Computed values

## α-PbO2-type SnO2 (Pbcn), +2.4% uniaxial strain along [001], other dimensions held
HSE06 hybrid DFT results
calculated band gap: 2.8 eV
experiment: SnO2 (Pbcn): band gap 3.74 eV (film, optical transmission)

## Lu3TiSn2N2 (P3m1)
r2SCAN+SOC results
density of states within about 0.2 eV of the Fermi level: 0.401 states/eV per atom

## Sc2GaAlN4 (I-4), +1.5% uniaxial strain along [110]
DFT (PBEsol) results
energy relative to the unstrained cell: 1.010 meV/atom
uniaxial stress, positive in tension: 1.700 GPa

## SnPt<sub>8</sub> (I4/mmm)
r2SCAN meta-GGA results
volume: 16 Å³/atom

## silicon carbide (SiC) (P-3m1)
HSE06 hybrid DFT results
remark: doubtful
calculated smallest direct gap: 3.718 eV
experiment: SiC (3C, F-43m): smallest direct gap 6.0 eV (298 K)

## SnGeSe<sub>2</sub> (Pmc2<sub>1</sub>)
DFT-LDA results
remark: doubtful: it includes the strain energy of another functional's geometry
energy relative to the P21/c order: 0.609 meV/atom

## ZnSi<sub>5</sub> (Cmmm)
DFT (PBEsol) results
density of states within about 0.2 eV of the Fermi level: 0.401 states/eV per atom

## Ca2ScBiO6 (Fm-3m)
DD-r2SCANH results
calculated band gap: 5.0 eV

## GaAlSSe<sub>2</sub> (Pmm2)
rSCAN results
remark: doubtful: it includes the strain energy of another functional's geometry
formation energy: -0.9 eV/atom

## InN (F-43m)
vdW-DF-C09 results
volume: 16 Å³/atom
experiment: InN (P63mc): volume 15.39 Å³/atom (diffraction)

## SnSr<sub>2</sub>P<sub>2</sub> (Immm)
r2SCAN meta-GGA results
volume: 26 Å³/atom

## HgRb<sub>2</sub>Cs<sub>2</sub>Sb<sub>2</sub> (R-3m)
PET-MAD-S 1.6 (machine-learned potential) results
volume: 53 Å³/atom

## CClN (R3m)
DFT-LDA results
volume: 17 Å³/atom
experiment: CClN (Pmmn): volume 21.63 Å³/atom (diffraction)

## RhNa<sub>3</sub>O<sub>4</sub> (I4/mmm)
MACE-MPA-0 (machine-learned potential) results
lowest optical phonon at the zone centre (negative if imaginary): -107.2 cm⁻¹

## BiGa<sub>2</sub>Sr<sub>2</sub> (Cmmm)
r2SCAN+SOC results
density of states within about 0.2 eV of the Fermi level: 0.495 states/eV per atom

## RuUSb<sub>2</sub> (P4/nmm)
DFT-LDA results
formation energy: -0.3 eV/atom

## Ni<sub>3</sub>Pt<sub>4</sub>Mo (I4/mmm), 6 GPa
r2SCAN meta-GGA results
calculated band gap: 0.0 eV

## Mn<sub>2</sub>HfSr<sub>3</sub>O<sub>9</sub> (P-3m1)
DFT (PBEsol) results
formation energy: -2.8 eV/atom

## PbNi<sub>3</sub>CoGe (P3m1)
MACE-MPA-0 (machine-learned potential) results
formation energy: 0.1 eV/atom

## Cu<sub>2</sub>LaNaI<sub>6</sub> (R-3)
HSE06 hybrid DFT results
formation energy: -1.2 eV/atom

## RuCuCo2Al4 (I4/mmm)
RPA@r2SCAN results
formation energy: -0.5 eV/atom

## MnFeZrGe₂ (I4̄m2, No. 119)
PBEsol+DMFT results
largest lasting moment of a d shell in the paramagnet: 2.574 μB
largest instantaneous moment of a d shell: 2.952 μB

## Ga<sub>3</sub>Zn<sub>4</sub>AgY<sub>2</sub> (P-4m2)
PET-OMat-S (machine-learned potential) results
formation energy: -0.4 eV/atom

## Al<sub>5</sub>H<sub>9</sub> (I4mm)
HSE06+BSE results
median energy of the optical transitions: 4.885 eV

## Hg<sub>2</sub>Pb<sub>2</sub>SSe<sub>3</sub> (R3m)
r2SCAN meta-GGA results
hole mass (harmonic mean over directions): 0.584 m_e

## BaCu2O3 (Cmmm), +1% biaxial strain in the (001) plane
SevenNet-0 (machine-learned potential) results
volume: 16 Å³/atom

## TlCrF6 (R-3)
HSE06 hybrid DFT results
calculated band gap: 3.8 eV

## Zr2Ag2Mg3Sn (Fmmm), on the lattice of Zr2Ag2In3Sn
DFT-LDA results
density of states within about 0.2 eV of the Fermi level: 0.662 states/eV per atom

## IrErSi<sub>3</sub> (I4mm), uniaxial strain ∥ [001]: +1.6%
PBEsol+SOC results
net magnetic moment: 0.5 μB/atom

## Sb2STe2 (Cm), at 4.5 GPa
r2SCAN+D3(BJ) results
calculated smallest direct gap: 0.370 eV

## Al<sub>3</sub>Pd<sub>2</sub> (P6<sub>3</sub>/mmc)
PET-OMat-S (machine-learned potential) results
formation energy: -0.6 eV/atom

## Al<sub>5</sub>N<sub>3</sub>As<sub>2</sub> (R3m)
PET-OMat-S (machine-learned potential) results
volume: 14 Å³/atom